Calculated properties

DFT (r2SCAN) predicts that Hg2Zn3SSe4 (R3m, rhombohedral) (+1.2% biaxial strain parallel to (11-20)) has a lowest zone-centre optic mode frequency (negative when imaginary) of 17.42 1/cm.
hybrid DFT (HSE06) gives TiO2-II (Pbcn) a theoretical energy band gap of 4.2 eV. Experiment gives TiO2 (Pbcn) a band gap of 3.18 eV (powder, nanostructure, valence-loss EELS and UV-VIS diffuse reflectance).